First-principles data

InVCl2F (space group P4/mmm)
functional: r2SCAN+U
cell volume per atom: 21.1 Å3/atom

RaCd2Sb2 (space group P-3m1)
functional: r2SCAN+rVV10
cell volume per atom: 33.4 Å3/atom

CuC10N3H9Cl2 (space group C2)
functional: r2SCAN+rVV10
cell volume per atom: 10.7 Å3/atom
experiment: volume = 11.39 Å³/atom (293 K, diffraction)

Mn3Ni4Ge4 (space group Immm)
functional: r2SCAN meta-GGA
cell volume per atom: 13.7 Å3/atom

Sc4GaTe3 (space group P2/c)
functional: r2SCAN meta-GGA
cell volume per atom: 24.7 Å3/atom

CaLaSn4 (space group Cmcm)
functional: r2SCAN meta-GGA
cell volume per atom: 29.5 Å3/atom

Cm(OH)2Br (space group P21/m)
functional: r2SCAN meta-GGA
cell volume per atom: 13.3 Å3/atom

Y2Fe2Ge2C (space group C2/m)
functional: r2SCAN meta-GGA
cell volume per atom: 16.6 Å3/atom

CaNi2RuO6 (space group R3)
functional: r2SCAN+U
cell volume per atom: 10.9 Å3/atom

HfGa2Al3 (space group P-4m2)
functional: r2SCAN meta-GGA
cell volume per atom: 17.8 Å3/atom

CsAgBaBr4 (space group P21/m)
functional: r2SCAN+rVV10
cell volume per atom: 35.7 Å3/atom

Sc2Fe2GeSiB (space group Cm)
functional: r2SCAN meta-GGA
cell volume per atom: 14.5 Å3/atom